ordered In0.25Al0.75Sb [Pmm2, orthorhombic], under biaxial strain of -2.25% in the (100) plane by GW (G₀W₀@PBEsol) → calculated electronic band gap 1.14 eV
cubic Na3SbSe4 by GGA-PBE → calculated electronic band gap 0.98 eV
RbFeF4 [P4/mmm, tetragonal] by LDA → calculated electronic band gap 0.94 eV
ordered Ge0.25Si0.75O2 [P312, trigonal] by GGA-PBE → calculated electronic band gap 4.74 eV
Pd4S [P-421c, tetragonal] by GGA-PBEsol → calculated electronic band gap 0.00 eV
CdSnO2 [Pm], on the lattice of MgSnO2 by PBE+D3(BJ) → calculated electronic band gap 0.30 eV
SnZnO2 [C2/m, monoclinic] by HSE → calculated electronic band gap 1.44 eV
Ge3Si3N8 [P-6], +1% biaxial strain in the (0001) plane by HSE06@PBE → calculated electronic band gap 4.23 eV
MgBe2P2 [P-3m1, trigonal] by HSE06@PBE → calculated electronic band gap 1.31 eV
MoSe2, 2D sheet, strained +1% along both in-plane axes by revPBE → calculated electronic band gap 1.31 eV
LiNbO3-type ZnSnO3 [R3c, rhombohedral] by HSE06@PBE → calculated electronic band gap 3.13 eV [experimental value: band gap = 3.4 eV]
K2VNbO6 [Fm-3m] by rSCAN → calculated electronic band gap 0.81 eV
ordered Hf0.75Zr0.25O2 [C2/m, monoclinic], under biaxial strain of -3% in the (001) plane, other dimensions fixed by r2SCANh → calculated electronic band gap 5.53 eV
AlBN2 [P3m1, trigonal], under biaxial strain of +1.5% in the (0001) plane by GW (G₀W₀@LDA) → calculated electronic band gap 5.95 eV
Mo6RuNi [Pm-3, cubic], uniaxial strain ε = -4.5% along [001] by SCAN → calculated electronic band gap 0.00 eV
Nb3AsP2 [C2], +0.8% biaxial strain in the (100) plane by GGA-PBEsol → calculated electronic band gap 0.00 eV
InP, under biaxial strain of +2.4% in the (110) plane by GLLB-SC → calculated electronic band gap 0.74 eV [experimental value: unstrained InP (F-43m): band gap = 1.42 eV]
ZnIn2Se4 [I-4] by GGA-PBEsol → calculated electronic band gap 0.93 eV [experimental value: band gap = 1.82 eV]
Cd3SiS [P3m1] by revPBE → calculated electronic band gap 0.00 eV
Cd6S3Se2Te [P31m, trigonal], uniaxial strain ε = -3% along [1-100] by PBE0@PBE → calculated electronic band gap 1.89 eV
GaAl2N3 [Cm, monoclinic], uniaxial strain ε = +2% along [100] by PBE+D4 → calculated electronic band gap 3.09 eV [experimental value: GaAl2N3 (alloy, P63mc): band gap = 4.87 eV (film, optical transmittance and reflectance)]
Cs2AgGaF6 [Fm-3m, cubic] by GW (G₀W₀@PBE) → calculated electronic band gap 5.64 eV
WMoS4, sheet by r²SCAN → calculated electronic band gap 1.77 eV
rutile HfO2 [P42/mnm, tetragonal], under 3 GPa by HSE06@PBE → calculated electronic band gap 5.78 eV [experimental value: HfO2 (phase not stated) at ambient pressure: band gap = 5.8 eV]